Computed values

* MoPt2Zn (P4/mmm): rMS-RPBEl theoretical electronic band gap 0.00 eV
* rhombohedral Cd5Sn3Se8 (R-3m, No. 166), -1.5% biaxial strain in the (0001) plane: HSE theoretical electronic band gap 0.00 eV
* rhombohedral ScIn2AlN4 (R3m, No. 160), +1% biaxial strain in the (0001) plane: HSE theoretical electronic band gap 2.72 eV
* chalcopyrite ZnSiAs2, at 0.5 GPa: HSE theoretical electronic band gap 1.79 eV; vs experiment: ZnSiAs2 (I-42d) at ambient pressure: band gap = 1.7 eV
* tetragonal Au2Bi2O2SSe (P4mm, No. 99), on the lattice of Ag2Bi2O2SSe: GGA-PBEsol theoretical electronic band gap 0.00 eV
* orthorhombic ZnTaPt2 (Pmm2, No. 25): HISS+SOC theoretical electronic band gap 0.00 eV
* trigonal Ca3N2 (P-3m1, No. 164), +2.4% biaxial strain in the (10-10) plane: r²SCAN theoretical electronic band gap 2.07 eV; vs experiment: unstrained Ca3N2 (α, anti-bixbyite, Ia-3): band gap = 1.55 eV
* orthorhombic PtAgC4N4 (Cmcm, No. 63), on the lattice of NiAgC4N4: LDA theoretical electronic band gap 0.00 eV
* RuAl2 (Fddd), +0.5% biaxial strain in the (100) plane: HSEsol theoretical electronic band gap 0.55 eV; vs experiment: unstrained RuAl2 (Fddd): band gap = 0.3 eV (polycrystal, 95% dense, Arrhenius fit of resistivity above 500 K)
* orthorhombic Ga6AsSb5 (Pmm2, No. 25): r2SCAN50 theoretical electronic band gap 2.78 eV
* cubic Sc6TaSbO2 (Fm-3m, No. 225): HSE theoretical electronic band gap 0.00 eV
* trigonal La3P2S (P-3m1, No. 164): GGA-PBEsol theoretical electronic band gap 0.00 eV
* monoclinic GaTe (C2/m, No. 12), +1.5% uniaxial strain along [010]: HSEsol theoretical electronic band gap 1.46 eV; vs experiment: unstrained GaTe (C2/m): band gap = 1.65 eV (room-temperature photoluminescence peak)
* rhombohedral CdGa4P4Se (R3m, No. 160), -0.5% uniaxial strain along [0001]: GW (G₀W₀@PBE) theoretical electronic band gap 2.12 eV
* monoclinic VHgBr4 (C2/m, No. 12): rVV10 (remark: not the ground state) theoretical electronic band gap 0.00 eV
* trigonal Sn3Pt2S8Se2 (P3m1, No. 156), -0.5% uniaxial strain along [11-20]: HSE06+D3(BJ) theoretical electronic band gap 0.95 eV
* LaWO4 (Cmmm), on the lattice of ScWO4: PBEsol+U theoretical electronic band gap 0.00 eV
* triclinic Cu2GaAlSe2S2 (P1, No. 1): HSE theoretical electronic band gap 2.17 eV
* InGa2AlP4 (P-4m2), +1% biaxial strain in the (001) plane, other dimensions held: revM06 (remark: doubtful: the k-points may have missed a band edge, or a crossing of bands) theoretical electronic band gap 3.40 eV
* tetragonal SrAgPO4 (I-4, No. 82), on the lattice of CaAgPO4: r2SCAN+D3(BJ) theoretical electronic band gap 2.68 eV
* trigonal InGa3Te3S (P3m1, No. 156), +2% biaxial strain in the (0001) plane: MN15 theoretical electronic band gap 2.04 eV
* CoB (Cmcm), +2.25% shear strain between [010] and [100]: HSE theoretical electronic band gap 0.00 eV; vs experiment: unstrained CoB (Pnma): band gap = 0 eV (a metal, no gap)
* monoclinic Cd6Se4TeS (Cm, No. 8): PBE0-1/3 theoretical electronic band gap 2.35 eV
* Pb3Zn2SeTe4 (R3m), on the lattice of Hg3Zn2SeTe4: r²SCAN theoretical electronic band gap 0.45 eV